At the vdW-DF2 level, MnZn3Te4 in P-42m (+0.8% biaxial strain in the (110) plane) shows a largest single-site spin moment (m$_{max}$) of 4.123 μ_B.
At the PBEsol level, NiCr$_2$SnO$_6$ in #146 shows a largest single-site spin moment (m$_{max}$) of 2.506 μ_B.
According to HISS, Sr2Mn3As2O2 in I-4m2 (on the lattice of Ba2Mn3As2O2) has a largest single-site spin moment (m$_{max}$) of 4.539 μ_B. As measured, unstrained Sr2Mn3As2O2 (I4/mmm) has an ordered moment of 3.5 μB (for Mn, 4 K, neutron powder diffraction).
According to PBEsol+U+SOC, CePdGa$_6$ in #123 has a largest single-site spin moment (m$_{max}$) of 0.242 μ_B and a largest magnitude of the atomic orbital moment μ$_L$ of 0.261 μ_B.
According to WC, Li$_2$MoOF$_5$ in #8 has a largest single-site spin moment (m$_{max}$) of 0.569 μ_B.
At the sX-LDA level, CdNiC2O6 in R-3 (+1% biaxial strain in the (0001) plane) shows a largest single-site spin moment (m$_{max}$) of 1.842 μ_B.
According to AM05, MgCr$_2$SnO$_6$ in #146 (cell parameters taken from MnCr$_2$SnO$_6$) has a largest single-site spin moment (m$_{max}$) of 2.898 μ_B.
At the rMS-RPBEl level, Ba$_2$VO$_4$ in #139 shows a largest single-site spin moment (m$_{max}$) of 0.984 μ_B.
At the HSE06+D3(BJ) level, 1T-VS$_2$ in #164 (+1.2% [11$\bar{2}$0] uniaxial strain) shows a largest single-site spin moment (m$_{max}$) of 1.141 μ_B, a strain energy of 1.252 meV/atom and a uniaxial stress (+ tensile, − compressive) of 1.945 GPa.
At the rSCAN level, strontium scandium ruthenium oxide (Sr₂ScRuO₆) in #225 (on the lattice of Ba2ScRuO6) shows a largest single-site spin moment (m$_{max}$) of 2.071 μ_B. In the lab, unstrained Sr2ScRuO6 (P21/c) shows an ordered moment of 1.97 μB (for Ru, 3 K, neutron powder diffraction).
According to AK13, Cs$_2$KCuF$_6$ double perovskite (-2.4% isotropic strain within the (111) plane) has a largest single-site spin moment (m$_{max}$) of 1.122 μ_B.
At the LC-ωPBE level, Ba$_2$LaFeO$_6$ in #225 (cell parameters taken from Ba$_2$ScFeO$_6$) shows a largest single-site spin moment (m$_{max}$) of 2.497 μ_B.
According to PBEsol+U, Cs$_3$RbNi$_2$O$_4$ in #38 has a largest single-site spin moment (m$_{max}$) of 1.452 μ_B.
At the TM level, MgFeO$_4$ in #30 shows a largest single-site spin moment (m$_{max}$) of 2.004 μ_B.
According to rMS-RPBEl, Fr2RhF5 in P4/mmm has a largest single-site spin moment (m$_{max}$) of 0.000 μ_B.
At the r2SCAN+rVV10 level, CaMnSn in #129 shows a largest single-site spin moment (m$_{max}$) of 4.066 μ_B.
According to PBEsol+SOC, TiVBr6 in P-31m has a largest single-site spin moment (m$_{max}$) of 2.183 μ_B and a largest magnitude of the atomic orbital moment μ$_L$ of 0.018 μ_B.
At the optB88-vdW+U+SOC level, MnTe in #36 shows a largest single-site spin moment (m$_{max}$) of 4.441 μ_B and a largest magnitude of the atomic orbital moment μ$_L$ of 0.020 μ_B. Experiment gives MnTe (NiAs type, P63/mmc) an ordered moment of 5 μB (for Mn).
At the r2SCAN+rVV10 level, CuNiO2 in C2/m (+1% biaxial strain in the (001) plane, other dimensions held) (remark: doubtful) shows a largest single-site spin moment (m$_{max}$) of 1.559 μ_B, a strain energy of 2.467 meV/atom and an average in-plane stress (σ$_{xx}$ + σ$_{yy}$)/2 (tensile > 0) of 4.107 GPa.
According to LAK, PbRuTeO$_6$ in #149 (under an applied pressure of 2.5 GPa) has a largest single-site spin moment (m$_{max}$) of 1.546 μ_B.
According to LDA (VWN), CrSnO$_2$ in #194 has a largest single-site spin moment (m$_{max}$) of 2.626 μ_B.
According to r2SCAN0, CsOsF$_6$ in #148 (-1.5% [1$\bar{1}$00] uniaxial strain) has a largest single-site spin moment (m$_{max}$) of 2.397 μ_B.
At the AM05+SOC level, CoCu$_4$Sn in #216 (remark: not the ground state; doubtful) shows a largest single-site spin moment (m$_{max}$) of 1.322 μ_B.
At the r2SCAN level, AgCuF$_6$ in #148 (+2.4% (11$\bar{2}$0) biaxial strain, out-of-plane dimension fixed) shows a largest single-site spin moment (m$_{max}$) of 1.048 μ_B and an average in-plane stress (σ$_{xx}$ + σ$_{yy}$)/2 (tensile > 0) of 2.402 GPa.